| crystal | space group | system | theory | remark | result | experiment |
|---|---|---|---|---|---|---|
| ordered Sc0.5In0.5N | Pmn21 | - | PET-OMAD-S (machine-learned potential) | without LO-TO splitting | maximum zone-center phonon frequency (no LO-TO splitting) 612 cm⁻¹ | - |
| Be2Cl3I | Cm | - | rVV10 | - | G_VRH 6.32 GPa; Young's modulus (Voigt–Reuss–Hill average) 16.19 GPa; ν_H 0.282 | - |
| ordered Ag2CdSiSe0.5S3.5 | Pm | - | DFT-HSE06 | - | computed band gap E_g 1.97 eV | - |
| CdGa2O4 | P-42m | -1.2% isotropic strain within the (001) plane | DFT-r2SCAN | - | ΔE vs. the undeformed cell 1.986 meV atom⁻¹; half-trace of the in-plane stress tensor (compression negative) -1.913 GPa | - |
| SiS2 | Pna21 | - | DFT (LDA) | - | atomic volume 20.3 Å³/atom | SiS2 (I-42d): volume 21.34 Å³/atom (diffraction) |
| Na3HgF6 | R3 | external pressure of 12 GPa | DFT-PBEsol | without LO-TO splitting | maximum zone-center phonon frequency (no LO-TO splitting) 468 cm⁻¹ | - |
| CaAlGeH | P3m1 | - | DFT-HSE06 | - | computed band gap E_g 1.02 eV | - |
| CsRbHOCl | P1 | -0.75% isotropic strain within the (001) plane | GW (G₀W₀@HSE06) | - | computed minimum vertical band gap 6.123 eV | - |
| GeS2 | I-42d | +2.4% biaxial strain in the (110) plane | rev-vdW-DF2 | doubtful: it relaxed to a cell whose proportions differ from the given one's by over 8%; without LO-TO splitting | maximum zone-center phonon frequency (no LO-TO splitting) 373 cm⁻¹ | - |
| KRbLaAsSe4 | P2/m | - | DFT-r2SCAN | doubtful | hole effective mass (harmonic mean over directions) 0.838 m_e | - |
| In4NP3 | Cm | - | DFT-PBEsol | - | formation energy from the elements -0.07 eV/atom | - |
| infinite-layer SrCuO2 | - | +2.25% uniaxial deformation along [100], cell otherwise fixed | DFT-PBEsol | - | minimum optical phonon frequency ω_min at the Γ point (imaginary modes negative) 142.0 cm⁻¹ | - |